Within LDA, monoclinic SnKFI$_2$ (space group P2$_1$/m) ((001) plane strained biaxially by -3%) is found to have a volume of 28.6 Å³ per atom.
monoclinic TaGeSi (space group C2/c) was studied in optB88-vdW, where its volume equals 16.0 Å³ per atom.
Within r2SCAN+rVV10, Mg2Ga (space group P63/mmc) is found to have a volume of 20.2 Å³ per atom. As measured, Mg2Ga (P-62c) has a volume of 20.15 Å³/atom (diffraction).
Within PET-OMat-S+D3(BJ) (machine-learned potential), trigonal GaAlN$_2$ (space group P3m1) (4/4 superlattice) is found to have a volume of 11.0 Å³ per atom.
Within HSE, orthorhombic V$_3$C (space group Cmcm) is found to have a volume of 10.5 Å³ per atom.
Cs2SrMnBr6 (space group P-3m1) was studied in r²SCAN, where its volume equals 38.6 Å³ per atom.
Within PET-OMat-S (machine-learned potential), Ge3As4 (space group Fd-3m) is found to have a volume of 23.1 Å³ per atom.
Within r2SCAN-L, tetragonal In$_2$CuPdAu$_2$ (space group P-4m2) is found to have a volume of 20.5 Å³ per atom.
Within r²SCAN, tetragonal K$_2$Cs$_2$OI$_2$ (space group I4/mmm) is found to have a volume of 40.5 Å³ per atom.
Within r²SCAN, LiYAuIn (space group F-43m) is found to have a volume of 19.8 Å³ per atom.
tetragonal Cd$_2$AgTlF$_4$Cl$_2$ (space group I4mm) (at 1 GPa) was studied in r²SCAN, where its volume equals 20.0 Å³ per atom.
Within r²SCAN, MgCdZn4Te6 (space group P3m1) is found to have a volume of 30.5 Å³ per atom.
cubic Sc$_6$Mg$_2$C (space group Fm-3m) was studied in r²SCAN, where its volume equals 21.9 Å³ per atom.
Within PET-OMAD-S (machine-learned potential), MgZr2C (space group R-3m) is found to have a volume of 18.4 Å³ per atom.
Within rSCAN, Cu3Au-type SnPd$_3$ ((110) plane strained biaxially by +2%) is found to have a volume of 16.3 Å³ per atom. When unstrained SnPd3 (Pm-3m) is measured, the volume is 15.71 Å³/atom (diffraction).
Within GGA-PBEsol, cubic platinum ditelluride (space group Pa-3) is found to have a volume of 23.8 Å³ per atom. In the lab, PtTe2 (P-3m1) shows a volume of 24.43 Å³/atom (diffraction).
monoclinic HBiS$_2$ (space group C2/m) was studied in HSE06+D3(BJ), where its volume equals 22.2 Å³ per atom.
monoclinic MgSbS$_2$Br (space group C2/m) was studied in LDA, where its volume equals 21.9 Å³ per atom.
Within PET-MAD-S 1.6 (machine-learned potential), tetragonal SnHgCuNaSe$_4$ (space group I-4) is found to have a volume of 27.5 Å³ per atom.
Within r2SCAN+SOC, rhombohedral Mo$_2$NbC$_2$ (space group R-3m) is found to have a volume of 12.0 Å³ per atom.
rhombohedral BaTiO3 (space group R3m) was studied in vdW-DF-C09, where its volume equals 12.7 Å³ per atom. When BaTiO3 (R3m) is measured, the volume is 12.84 Å³/atom (diffraction).
TaTiGe (space group Fmmm) was studied in PET-MAD-S 1.6 (machine-learned potential), where its volume equals 16.4 Å³ per atom.
cubic Ga$_4$P$_3$Sb (space group P-43m) was studied in GGA-PBEsol, where its volume equals 22.1 Å³ per atom.
Within r2SCAN+SOC, orthorhombic SnIrRuIn (space group Imm2) is found to have a volume of 16.6 Å³ per atom.
Within HSE, cubic AlPtTi$_6$ (space group Pm-3) is found to have a volume of 16.2 Å³ per atom.
CsBrF2 (space group Pnnm) (at 6 GPa) was studied in r²SCAN, where its volume equals 20.6 Å³ per atom.
NbVAu2Al2 (space group C2/m) was studied in MACE-MPA-0 (machine-learned potential), where its volume equals 16.1 Å³ per atom.
trigonal Mg$_3$SSe$_2$ (space group P3m1) was studied in HSE, where its volume equals 25.0 Å³ per atom.
tetragonal AuRbC$_2$ (space group P4/mmm) was studied in vdW-DF-cx, where its volume equals 25.7 Å³ per atom.
YVS4 (space group P-1) (at 3 GPa) was studied in PET-OMat-S+D3(BJ) (machine-learned potential), where its volume equals 21.0 Å³ per atom.
Within GFN1-xTB (tight binding), tetragonal silver tetraiodomercurate (space group P-42m) is found to have a volume of 38.4 Å³ per atom. As measured, it has a volume of 36.41 Å³/atom (diffraction).
Hf4CO (space group P2/m) was studied in MS0, where its volume equals 15.5 Å³ per atom.